* InGa3Al2As6 in Pm, V(As)[0] center (site 2 of 6), simulation box of 48 atoms: LAK computed widest gap near the Fermi level 0.853 eV, computed gap between filled and empty levels 0.000 eV
* Na3Ba3PBi2 in P31m, Na(Ba)[0] center, simulation box of 27 atoms: r2SCAN+rVV10 computed widest gap near the Fermi level 0.966 eV, computed gap between filled and empty levels 0.000 eV
* Ta2O5 in Pmmn: MGGAC computed widest gap near the Fermi level 2.921 eV, computed gap between filled and empty levels 2.921 eV [experimental value: Ta2O5 (phase not stated): band gap = 4.0 eV (approximate)]
* HfZrTi2S8, nanosheet: HSE computed widest gap near the Fermi level 1.318 eV, computed gap between filled and empty levels 1.318 eV
* ZnMnSiO5 in P-1, Mn(Zn)[0] center, simulation box of 32 atoms: DD-r2SCANH (remark: not the ground state) computed widest gap near the Fermi level 2.263 eV, computed gap between filled and empty levels 2.263 eV, net spin moment of the cell 17 μB, largest spin moment on one atom 4.260 μB
* Ga7AlP4As4 in P3m1, Ge(As) center (site 4 of 4), substitution level 1/12: TPSS computed widest gap near the Fermi level 0.671 eV, computed gap between filled and empty levels 0.000 eV
* scrutinyite-type tin(IV) oxide, Cd(Sn) center, substitution level 1/8: DFT-LDA computed widest gap near the Fermi level 1.080 eV, computed gap between filled and empty levels 0.000 eV [experimental value: SnO2 (Pbcn): band gap = 3.74 eV (film, optical transmission)]
* perovskite zinc metagermanate in Pnma: DD-RSH-CAM computed widest gap near the Fermi level 5.486 eV, computed gap between filled and empty levels 5.486 eV
* chalcopyrite silver gallium disulfide, Ge(S) center, substitution level 1/16: r²SCAN computed widest gap near the Fermi level 0.594 eV, computed gap between filled and empty levels 0.332 eV [experimental value: undoped AgGaS2 (I-42d): band gap = 2.7 eV (77 K, photoluminescence excitation)]
* Li4Ca2MgSi2N6 in C2/m, Pt(Li) center, substitution level 1/12: HSE computed widest gap near the Fermi level 2.215 eV, computed gap between filled and empty levels 1.624 eV, net spin moment of the cell 1 μB, largest spin moment on one atom 0.357 μB
* chalcopyrite zinc tin diarsenide, Ca(Zn) center, substitution level 1/8: HISS computed widest gap near the Fermi level 1.079 eV, computed gap between filled and empty levels 1.079 eV [experimental value: undoped ZnSnAs2 (I-42d): band gap = 0.7 eV]
* Cu2ZnSnSSe3 in P1, Cl substituting for S, 1 in 4: HSE (remark: doubtful) computed widest gap near the Fermi level 0.362 eV [experimental value: Cu2ZnSn(S0.25Se0.75)4 (alloy, kesterite, I-4): optical gap = 1.1 eV (film, solar cell absorber, S/(S+Se) ratio by EDS, external quantum efficiency)]
* rhombohedral potassium metaniobate, Ga(Nb) center, substitution level 1/9: GGA-PBEsol computed widest gap near the Fermi level 2.088 eV, computed gap between filled and empty levels 0.000 eV
* chalcopyrite zinc silicon diphosphide, Ni(Zn) center, substitution level 1/8: HSE (remark: doubtful) computed widest gap near the Fermi level 0.826 eV [experimental value: undoped ZnSiP2 (chalcopyrite, I-42d): band gap = 2.05 eV (single crystal, 298 K, approximate value)]
* In2AlAsSb2 in I-4m2, neutral Al interstitial, 30-atom cell: HSE computed widest gap near the Fermi level 0.488 eV, computed gap between filled and empty levels 0.000 eV
* fergusonite yttrium orthoniobate, Pd(Nb) center, substitution level 1/8: vdW-DF-C09 computed widest gap near the Fermi level 1.303 eV, computed gap between filled and empty levels 0.296 eV [experimental value: undoped YNbO4 (monoclinic fergusonite, C2/c): band gap = 4.55 eV (powder, UV-vis diffuse reflectance)]
* Zn3SbI3 in Pm: HSE computed widest gap near the Fermi level 1.830 eV, computed gap between filled and empty levels 1.830 eV
* ScOF in Fddd: HSEsol computed widest gap near the Fermi level 6.609 eV, computed gap between filled and empty levels 6.609 eV
* CdZnO2 in Cm, V(Zn)[0] center (site 3 of 4), simulation box of 32 atoms: r2SCAN+D3(BJ)-ATM (remark: doubtful: the moment doesn't fit the electron count, so bands are partly filled on this k-mesh) computed widest gap near the Fermi level 0.513 eV, computed gap between filled and empty levels 0.000 eV
* SnGe5Si2 in I-4, Pb substituting for Sn, 1 in 5: DD-RSH-CAM+SOC computed widest gap near the Fermi level 0.543 eV, computed gap between filled and empty levels 0.543 eV
* GaAl4N5 in Cm, neutral F interstitial, 50-atom cell: GGA-PBEsol computed widest gap near the Fermi level 3.204 eV, computed gap between filled and empty levels 0.000 eV
* Al7P2As3Sb2 in R3m, V(Al)[0] center (site 4 of 7), simulation box of 56 atoms: r²SCAN (remark: doubtful: the moment doesn't fit the electron count, so bands are partly filled on this k-mesh) computed widest gap near the Fermi level 0.499 eV, computed gap between filled and empty levels 0.000 eV
* stannite-type Cu2HgSnSe4, Ga(Sn) center, substitution level 1/4: HSE computed widest gap near the Fermi level 0.444 eV, computed gap between filled and empty levels 0.000 eV [experimental value: undoped Cu2HgSnSe4 (stannite, I-42m): band gap = 0.17 eV (300 K, direct)]
* ScTl2BiS4 in P2/m, Pb(Bi) center, substitution level 1/4: DFT-LDA computed widest gap near the Fermi level 0.552 eV, computed gap between filled and empty levels 0.000 eV